Formula; Space group; Case; Functional; Remark; Result; expt.
calcite-type scandium orthoborate; #167; ε_biax = +1.2% in the (0001) plane; LDA; -; "strain energy per atom 3.178 meV/atom; mean in-plane stress (negative in compression) 4.374 GPa"; -
Rh2Sr3S7; #139; -; optB88-vdW; -; near-Fermi-level density of states (DOS, window half-width ≈ 0.4 eV) 0.510 states/eV per atom; -
Nb2MoCN2; #187; -; SCAN; -; near-Fermi-level density of states (DOS, window half-width ≈ 0.2 eV) 0.285 states/eV per atom; -
AgZr2C; #194; -; PET-OMat-S (machine-learned potential); -; bulk modulus K 110 GPa; -
ordered Cd0.5Hg0.5S; #156; -; PET-OMAD-S (machine-learned potential); -; frequency of the lowest Γ-point optical mode (negative values denote imaginary frequencies) 28.81 cm⁻¹; -
Nb2InScS4Se4; -; 2D form, biaxial in-plane strain ε = +4%; r²SCAN; doubtful; electron affinity (EA) 5.5 eV; -
gallium mononitride; -; -; LDA; without LO-TO splitting; highest Γ-point phonon frequency 698 cm⁻¹; highest zone-centre phonon 692 cm⁻¹ (300 K, inelastic x-ray scattering)
LiIn; Pm-3m; on the lattice of LiPb; revPBE+D3(BJ); -; bulk modulus K 18 GPa; unstrained LiIn (Fd-3m): bulk modulus 47 GPa
GeSi2N4; #9; -; revPBE+D3(BJ); -; ΔE_f -0.8 eV atom⁻¹; -
Sn11VO24; Pmm2; -; PBE; -; "ρ 6.574 g cm⁻³; average distance from each atom to its closest neighbor 2.004 Å; cell length a 7.381 Å; cell length b 10.50 Å; c-axis length 5.672 Å; avg. 1NN shell distance (Sn site) 2.282 Å"; -
InSc5N6; #123; -; vdW-DF-cx; -; frequency of the lowest Γ-point optical mode (negative values denote imaginary frequencies) -105.7 cm⁻¹; -
PdCo2Pt3Ni2; P4mm; -; RPBE; -; atomic volume 14 Å^3/atom; -
GaB4N5; #160; ε_biax = +1% in the (10-10) plane; r²SCAN; -; "m_h* (harmonic average over directions) 0.888 mₑ; strain energy per atom 3.261 meV/atom; mean in-plane stress (negative in compression) 7.964 GPa"; -
Sn2CSi5; #8; -; PBEsol; -; calculated energy gap 0.0 eV; -
Ni7Ge2Si2; #156; -; SevenNet-l3i5 (machine-learned potential); -; atomic volume 12 Å^3/atom; -
thortveitite-type cadmium diarsenate; -; ε_biax = -0.75% in the (001) plane; PET-MAD-S 1.6 (machine-learned potential); -; "strain energy per atom 0.544 meV/atom; mean in-plane stress (negative in compression) -0.854 GPa"; -
ZrHfAl4C5; #160; uniaxial strain ∥ [11-20]: +1.5%; PBE; -; atomic volume 12 Å^3/atom; -
niobium(IV) selenide; -; 2D form; PET-MAD-S 1.6 (machine-learned potential); -; frequency of the lowest Γ-point optical mode (negative values denote imaginary frequencies) 111.8 cm⁻¹; -
WAsBr; -; 2D form, biaxial in-plane strain ε = +0.5%; PBEsol; doubtful; electron affinity (EA) 5.1 eV; -
Al2PtTi; #225; with the lattice vectors of TiNiAl2; PET-OMat-S (machine-learned potential); -; bulk modulus K 186 GPa; -
cubic perovskite potassium trifluoromagnesate; -; ε_biax = +3.6% in the (001) plane; PBEsol+D3(BJ); without LO-TO splitting; highest Γ-point phonon frequency 554 cm⁻¹; unstrained KMgF3 (Pm-3m): highest zone-centre phonon 456.7 cm⁻¹ (single crystal, infrared reflectivity at room temperature)
InGa2AlS6; Cm; -; PBEsol+D3(BJ); -; average electron effective mass 0.18 mₑ; -
Hf2SnSiO8; Cmmm; -; r²SCAN; -; "ρ 7.864 g cm⁻³; average distance from each atom to its closest neighbor 1.911 Å"; -
ordered Sn0.25Si1.25Ge0.5C; #146; -; LDA; -; ΔE_f 0.3 eV atom⁻¹; -
MoSSe; #164; -; GFN1-xTB (tight binding); doubtful: it relaxed to a cell whose proportions differ from the given one's by over 8%; atomic volume 19 Å^3/atom; -
ZnBC; #187; -; PBE; -; atomic volume 11 Å^3/atom; -
MoWCSi; #156; +2% (0001) biaxial strain, out-of-plane dimension fixed; PBEsol; -; "average distance from each atom to its closest neighbor 2.303 Å; distance from molybdenum to the closest atom in its first coordination shell 2.239 Å; longest Mo–X distance (X = first-shell neighbor) 2.239 Å"; -
NbTi3ZrN5; #107; ε_biax = +3% in the (001) plane; PW91; -; near-Fermi-level density of states (DOS, window half-width ≈ 0.2 eV) 0.477 states/eV per atom; -
Bi2SeTe2; -; 2D form; PBE; -; "average distance from each atom to its closest neighbor 3.044 Å; thickness d from the bottommost to the topmost atom 7.431 Å; cell length a 4.351 Å; average Bi-site bond length (6 nearest neighbors) 3.132 Å"; -
AlGa2N3; #8; -; PBE+D3(BJ); -; calculated energy gap 2.2 eV; AlGa2N3 (alloy, P63mc): band gap 4.09 eV (film, photoluminescence peak)
β-Ag2Te; P21/c; +3% shear strain between [010] and [100]; PBE; -; "strain energy per atom 1.019 meV/atom; shearing stress (τ) 0.465 GPa"; -
titanium(IV) bromide; #15; ε_biax = -2.4% in the (001) plane; PET-MAD-S 1.6+D3(BJ) (machine-learned potential); -; "strain energy per atom 2.710 meV/atom; mean in-plane stress (negative in compression) -0.669 GPa"; -